First-principles data

Within LDA, Ba₄O₃ (P4̄3m, no. 215) is found to have a bulk modulus B of 37 GPa. SrSnPbTe₃ (Imm2, no. 44) was studied in r²SCAN, where its lowest zone-center optical phonon frequency (negative if imaginary) equals -51.10 cm^-1, its average ε∞ equals 15.50 and its static refractive index n(0) averaged over directions equals 3.937. monoclinic SrC₂ was studied in PET-MAD-S 1.6 (machine-learned potential), where its cell volume per atom equals 19.3 A^3/atom. When it is measured, the volume is 19.25 Å³/atom (diffraction). Within HSE06, YZr₂Pt₃ (P4/mmm, no. 123) is found to have a calculated E_gap of 0.00 eV. Cu₃In₂FeS₆ (C2, no. 5) was studied in PBEsol+DMFT (remark: not the ground state), where its calculated E_gap equals 0.00 eV. Within PBEsol, SrAlAgSn₂ (I4̄m2, no. 119) is found to have a cell volume per atom of 25.3 A^3/atom. CsICl₂ (P6₃/mmc, no. 194) was studied in PBEsol, where its average ε∞ equals 2.487, its static refractive index n(0) averaged over directions equals 1.577 and its refractive index difference ne − no equals 0.383. In experiments on CsICl2 (R-3m), the refractive index is 1.637 (at 589 nm, in the basal plane). VCr₂W₃Pt₆ (C2/m, no. 12) was studied in PBEsol+DMFT, where its highest long-lived on-site d-electron moment in the paramagnetic (PM) phase equals 1.870 μ_B, its max. d-shell μ_inst equals 2.688 μ_B and its effective mass enhancement equals 2.376. Within r²SCAN, Cs₂SrPbBi₂ (P4̄m2, no. 115) is found to have a cell volume per atom of 47.8 A^3/atom. Within PET-OMat-S (machine-learned potential), ordered InAs₀.₈Sb₀.₂ (I4̄m2, no. 119) is found to have a formation energy of -0.20 eV per atom. Ti₂ReB₂ (P4/mbm, no. 127) was studied in BEEF-vdW, where its cell volume per atom equals 11.2 A^3/atom. When Ti2ReB2 (P4/mbm) is measured, the volume is 11.09 Å³/atom (diffraction). RbRhO₂ (R3̄m, no. 166) was studied in r²SCAN, where its ρ equals 6.742 g/cm3, its mean nearest-neighbour (NN) spacing equals 2.264 angstrom, its length of lattice vector a equals 3.243 angstrom, its cell parameter along the c axis equals 17.87 angstrom and its average distance from the Rb site to its 6 nearest neighbors equals 2.767 angstrom. Within HSE06, BaAgO₂ (Cmcm, no. 63) (lattice fixed to that of BaRhO₂) (remark: doubtful: the run may have ended in a false, metastable or unconverged electronic or spin state) is found to have a calculated E_gap of 0.00 eV. ordered LaAuZn₂In₀.₅Ga₀.₅ (C222, no. 21) was studied in SevenNet-0 (machine-learned potential), where its formation energy equals -0.54 eV per atom. Within r²SCANh, CaGe₃S₄ (Pm, no. 6) ((010) in-plane biaxial strain of +1.2%) is found to have a calculated E_gap of 1.17 eV. Within r²SCAN, CaY2O4 (Cmcm) (remark: without LO-TO splitting) is found to have a highest Γ-point phonon frequency of 603 cm^-1.